{"compound": "cubic ordered Mg0.75Zn0.25O", "space_group": "No. 221", "system": "(001) biaxial strain, ε = +2%", "method": "DFT-PBEsol", "lowest optical phonon at the zone centre (negative if imaginary) [cm⁻¹]": 164.8, "mean lattice thermal conductivity at 300 K [W/(m K)]": 15.65, "lattice thermal conductivity across the c axis at 300 K [W/(m K)]": 14.49, "lattice thermal conductivity along the c axis at 300 K [W/(m K)]": 17.98, "mean lattice thermal conductivity at 300 K with a single isotope of each element [W/(m K)]": 16.07}
{"compound": "monoclinic Cl4InMgTl", "space_group": "No. 8", "method": "DFT-HSE06", "theoretical band gap [eV]": 3.53}
{"compound": "Y4Ge2N", "space_group": "I4/mmm", "method": "HISS", "theoretical band gap [eV]": 0.00}
{"compound": "orthorhombic beryllium silicon nitride", "space_group": "No. 33", "system": "(001) biaxial strain, ε = +1.6%", "method": "DFT-PBEsol", "lowest optical phonon at the zone centre (negative if imaginary) [cm⁻¹]": 288.6, "mean electronic relative permittivity": 4.619, "long-wavelength refractive index (mean over directions)": 2.149}
{"compound": "trigonal BiSSbSe2", "space_group": "No. 156", "method": "rVV10", "formation energy [eV per atom]": -0.36}
{"compound": "rhombohedral In3Te4", "space_group": "No. 166", "system": "+1.5% axial strain in the [1-100] direction", "method": "rVV10", "theoretical band gap [eV]": 0.00}
{"compound": "tetragonal AgO4VZn", "space_group": "No. 82", "system": "+1.6% (100) biaxial strain, out-of-plane dimension fixed", "method": "DFT-HSE06", "lowest optical phonon at the zone centre (negative if imaginary) [cm⁻¹]": 53.32}
{"compound": "MgCu2SnS4", "space_group": "P-42m", "method": "DFT-r2SCAN", "remark": "without LO-TO splitting", "highest zone-center phonon frequency [cm⁻¹]": 365}
{"compound": "tetragonal lithium thiogallate", "space_group": "No. 122", "system": "in the LiInS2 lattice", "method": "HISS", "theoretical smallest direct gap [eV]": 4.087, "experiment": "unstrained LiGaS2 (Pna21): band gap = 3.93 eV (300 K, optical absorption)"}
{"compound": "cubic CuInNiZr", "space_group": "No. 216", "method": "HSEsol", "volume [Å³ per atom]": 15.4}
{"compound": "orthorhombic NbPd8V", "space_group": "No. 65", "method": "DFT-PBEsol", "volume [Å³ per atom]": 14.6}
{"compound": "orthorhombic AgAsSe", "space_group": "No. 62", "system": "in the AgSbSe lattice", "method": "optB86b-vdW", "theoretical band gap [eV]": 0.00}
{"compound": "orthorhombic HfO3Zn", "space_group": "No. 62", "method": "DFT-r2SCAN", "density [g/cm³]": 8.586, "mean distance to the nearest neighbour [Å]": 2.018, "lattice constant a [Å]": 5.399, "lattice constant b [Å]": 7.861, "lattice constant c [Å]": 5.320, "mean distance from the Hf site to its 6 nearest neighbours [Å]": 2.089}
{"compound": "monoclinic C3Ge2Si4Sn3", "space_group": "No. 8", "method": "LAK", "remark": "doubtful: it includes the strain energy of another functional's geometry", "formation energy [eV per atom]": 0.45}
{"compound": "tetragonal AgCuHgS4Si", "space_group": "No. 82", "method": "PET-OMat-S (machine-learned potential)", "volume [Å³ per atom]": 21.2}
{"compound": "rhombohedral NbZr6", "space_group": "No. 148", "method": "DFT-PBEsol", "lowest optical phonon at the zone centre (negative if imaginary) [cm⁻¹]": 53.42}
{"compound": "Nb6C3N2", "space_group": "C2/m", "method": "PBEsol+DMFT", "largest lasting moment of a d shell in the paramagnet [μB]": 0.084, "largest instantaneous moment of a d shell [μB]": 1.661, "mass enhancement of the quasiparticles": 1.076}
{"compound": "monoclinic FInMoO4", "space_group": "No. 12", "system": "-1.5% axial strain in the [001] direction", "method": "DFT-PBEsol", "theoretical band gap [eV]": 3.89}
{"compound": "trigonal Au2Mg6Pd", "space_group": "No. 164", "method": "r2SCAN+SOC", "density of states within about 0.2 eV of the Fermi level [states/eV per atom]": 0.288}
{"compound": "trigonal ordered GaAs0.5Sb0.5", "space_group": "No. 156", "method": "PET-OMAD-S (machine-learned potential)", "volume [Å³ per atom]": 25.6}
{"compound": "rhombohedral O8Se2SnTl2", "space_group": "No. 166", "method": "SevenNet-l3i5 (machine-learned potential)", "volume [Å³ per atom]": 17.8}
{"compound": "orthorhombic CHf3O2", "space_group": "No. 71", "system": "in the Hf3CN2 lattice", "method": "OFR2", "density of states within about 0.2 eV of the Fermi level [states/eV per atom]": 0.325}
{"compound": "WGa2", "space_group": "Cmcm", "method": "DFT-r2SCAN", "density of states within about 0.2 eV of the Fermi level [states/eV per atom]": 0.236}
{"compound": "rhombohedral CaHSbZn", "space_group": "No. 166", "method": "PBEsol+D3(BJ)", "volume [Å³ per atom]": 19.6}